crystal  space group  system  method  remark  result  observed
tetragonal Mn$_{2}$NbTa$_{3}$  P4/mmm, no. 123  (101) face, 11.7 Å slab  r2SCAN  -  WF 4.0 eV  -
V2MoFe  P4/mmm  neutral Mo vacancy, 32-atom cell, from the pure elements  r2SCAN  -  E$_{f}$ 2.6 eV  -
trigonal TaB$_{2}$  P-3m1, no. 164  Al$_{\mathrm{Ta}}$ defect, site fraction 1/18  PBEsol  -  N(E) within ~0.4 eV of E$_{F}$ 0.313 states/eV per atom  -
CaH2O2  P-3m1  neutral O vacancy, 45-atom cell, from the pure elements  r²SCAN+D3(BJ)  -  E$_{f}$ 4.3 eV  -
monoclinic RuTa$_{5}$  C2/m, no. 12  -  PBEsol  -  heat of formation -0.2 eV atom⁻¹  -
Mg2SeTe  R-3m  (11-20) surface, 8.0 Å film  PBEsol+D4  -  electron affinity 3.9 eV  -
rhombohedral GaMn$_{3}$Hf$_{2}$  R-3m, no. 166  Zr$_{\mathrm{Hf}}$ defect, site fraction 1/8  r²SCAN+SOC  -  N(E) within ~0.4 eV of E$_{F}$ 0.938 states/eV per atom  -
monoclinic Sn$_{2}$Pd$_{3}$Au$_{2}$  C2/m, no. 12  (100) face, 9.0 Å slab  r²SCAN+SOC  -  WF 4.6 eV  -
monoclinic Sr$_{4}$O$_{3}$F$_{2}$  C2/m, no. 12  -  r2SCAN  -  heat of formation -3.3 eV atom⁻¹  -
hexagonal Pb$_{3}$Zr$_{5}$  P6$_{3}$/mcm, no. 193  Hf$_{\mathrm{Zr}}$ defect (8-fold site), 5% Hf-doped  PBEsol  -  N(E) within ~0.4 eV of E$_{F}$ 0.709 states/eV per atom  -
Ra2CaPtO6  Fm-3m  neutral Ra-on-Ca antisite, 40-atom cell, from the pure elements  r2SCAN  -  E$_{f}$ 4.2 eV  -
orthorhombic NiCu$_{3}$Pd$_{4}$Mn  Fmm2, no. 42  -  MACE-MPA-0 (machine-learned potential)  -  atomic volume 14 Å³/atom  -
orthorhombic CuCN$_{2}$  Cmcm, no. 63  -  r²SCAN+D3(BJ)  doubtful  N(E) within ~0.4 eV of E$_{F}$ 0.307 states/eV per atom  -
HInO2  P213  Pb substituting for In, 1 in 8  GAM  doubtful: the moment doesn't fit the electron count, so bands are partly filled on this k-mesh  calculated maximum gap around the Fermi energy 1.246 eV; calculated highest occupied to lowest unoccupied eigenvalue gap 0.000 eV  HInO2 (Pmn21): optical gap 3.7 eV (at an unstated temperature, by diffuse reflectance, on a powder)
TaNi3  P63/mmc  neutral Ta vacancy, 24-atom cell, Ni-rich  mBEEF  doubtful: it includes the strain energy of another functional's geometry  E$_{f}$ 1.5 eV  -
tetragonal PtRu$_{2}$Ta  P4/mmm, no. 123  neutral Ta$_{\mathrm{Ru}}$ defect, 32-atom cell, μ$_{i}$ = μ$_{i}$(pure element)  r2SCAN  -  E$_{f}$ 0.2 eV  -